Computed values

| compound | space group | system | method | result | experiment |
|---|---|---|---|---|---|
| AlK3P2 | Ibam | under biaxial strain of +0.8% in the (001) plane | HSE06 hybrid DFT | calculated minimum direct band gap 1.533 eV | - |
| Cd2HgTe4Zn | P3m1 | - | HISS | calculated minimum direct band gap 1.338 eV; direction-averaged hole mass m_h (harmonic mean) 0.226 m_0; Hill shear modulus 17.79 GPa; VRH-averaged elastic modulus E 47.12 GPa; c11 68.38 GPa; c12 34.46 GPa | - |
| nitrogen | Immm | - | TASK | calculated minimum direct band gap 8.819 eV | N2 (Pa-3): optical gap 8.5 eV (film, 6 K, VUV absorption) |
| CGe3Si6Sn2 | C2 | under biaxial strain of +0.8% in the (001) plane | HISS | calculated minimum direct band gap 0.753 eV; strain-induced change in total energy 1.635 meV atom⁻¹; avg. in-plane stress (+ = tension) 1.599 GPa | - |
| LiYSe2 | I41/amd | - | HSE06 hybrid DFT | calculated minimum direct band gap 2.428 eV | - |
| AgCdCuS3SeSn | P1 | - | HSE06 hybrid DFT | calculated minimum direct band gap 1.118 eV | - |
| Al4As4BSb | Imm2 | - | HSE12 | calculated minimum direct band gap 1.394 eV | - |
| As2S6Ti | R3 | under biaxial strain of -1.5% in the (0001) plane | r²SCANh+SOC | calculated minimum direct band gap 2.146 eV | - |
| ClF2Na | P6_3/mmc | - | HSE12 | calculated minimum direct band gap 4.765 eV | - |
| InO2PS2 | P1 | in the GaPO2S2 lattice | HSE06 hybrid DFT | calculated minimum direct band gap 4.159 eV | - |
| BaLi2Te2 | I4/mmm | - | revTPSS | calculated minimum direct band gap 1.328 eV | - |
| K2S4SnTh | P2/m | in the Tl2ThSnS4 lattice | r2SCAN meta-GGA | calculated minimum direct band gap 1.836 eV | - |
| gallium vanadate | I-4 | - | TASK | calculated minimum direct band gap 4.475 eV | - |
| Au3KS2 | P-3m1 | - | B1WC | calculated minimum direct band gap 2.959 eV | - |
| RbKSeS | P3m1 | - | LDA (VWN) | calculated minimum direct band gap 1.199 eV | - |
| PbF4 | Fdd2 | on the lattice of ZrF4 | r²SCAN0 | calculated minimum direct band gap 4.788 eV | - |